PBE predicts that monoclinic CO8Si3 [C2/m] has an average volume per atom of 8 Å3/atom.
PBE gives rhombohedral N7NbTi6 [R-3m] (ε_[0001] = -0.75%, uniaxial) an average volume per atom of 10 Å3/atom.
PET-OMAD-S+D3(BJ) (machine-learned potential) predicts that beta-cristobalite silicon dioxide [Fd-3m] (ε_[111] = +1.2%, uniaxial) has an average volume per atom of 17 Å3/atom. As measured, unstrained SiO2 (Fd-3m) has a volume of 15.04 Å³/atom (diffraction).
PBE predicts that NiAs-type manganese antimonide [P6_3/mmc] (AFM stacking of FM (0001) layers) has an average volume per atom of 20 Å3/atom. Measurements on MnSb (P63/mmc) find a volume of 21.42 Å³/atom (diffraction).
WC gives trigonal PbSi11 [P3m1] an average volume per atom of 22 Å3/atom.
EAM (force field) gives hexagonal Ag2Mg [P6_3/mmc] an average volume per atom of 19 Å3/atom.
revPBE predicts that cubic manganese metal (Mn) [Im-3m] (remark: not the ground state) has an average volume per atom of 11 Å3/atom. Experiment gives Mn (I-43m) a volume of 12.20 Å³/atom (diffraction).
PBEsol gives orthorhombic Cs2P2Si [Ibam] an average volume per atom of 32 Å3/atom. Measurements on it find a volume of 32.66 Å³/atom (diffraction).
PBE predicts that paraelectric LN has an average volume per atom of 11 Å3/atom. Experimentally, it has a volume of 10.29 Å³/atom (diffraction).
LAK gives cubic perovskite calcium titanium oxide an average volume per atom of 12 Å3/atom. When CaTiO3 (Pnma) is measured, the volume is 11.17 Å³/atom (diffraction).
SevenNet-l3i5 (machine-learned potential) predicts that tetragonal LuMgO4Y [I4mm] has an average volume per atom of 12 Å3/atom.
r2SCAN predicts that rhombohedral C2TaV [R-3m] has an average volume per atom of 10 Å3/atom.
PET-MAD-S 1.6 (machine-learned potential) gives orthorhombic Al2CoNi [Pmm2] (ε_[001] = +1%, uniaxial) an average volume per atom of 12 Å3/atom.
PET-MAD-S 1.6 (machine-learned potential) gives ZrSiC2 [P3m1] (+1% uniaxial strain along [1-100]) an average volume per atom of 13 Å3/atom.
PET-OMat-S (machine-learned potential) predicts that orthorhombic PZT 50/50 (Pb2ZrTiO6) [Amm2] has an average volume per atom of 14 Å3/atom.
PET-OMat-S (machine-learned potential) gives monoclinic SSe3Sn2 [C2] (remark: doubtful: it relaxed to a cell whose proportions differ from the given one's by over 8%) an average volume per atom of 34 Å3/atom.
PBE gives monoclinic CoNiPt2Si4 [Pm] an average volume per atom of 14 Å3/atom.
PBEsol predicts that orthorhombic ZnSb [Pbca] (+2% uniaxial strain along [100]) has an average volume per atom of 24 Å3/atom. In experiments on unstrained ZnSb (Pbca), the volume is 24.41 Å³/atom (diffraction).
PBE gives Na6O2ClI [P4/mmm] an average volume per atom of 20 Å3/atom.
GFN1-xTB (tight binding) gives trigonal Al2As3In [P3m1] an average volume per atom of 23 Å3/atom.
PBEsol gives monoclinic Au2In2S3Se [C2] an average volume per atom of 24 Å3/atom.
PBEsol predicts that monoclinic CGe2Si [Cm] (ε_[001] = +3%, uniaxial) has an average volume per atom of 16 Å3/atom.
PBEsol predicts that trigonal sulphur (S) [P3_221] (remark: doubtful) has an average volume per atom of 25 Å3/atom. In the lab, S (Fddd) shows a volume of 25.78 Å³/atom (diffraction).
PET-OMAD-S (machine-learned potential) predicts that rhombohedral CuO2Rb3 [R-3c] has an average volume per atom of 23 Å3/atom. Experiment gives CuO2Rb3 (P21/c) a volume of 23.79 Å³/atom (diffraction).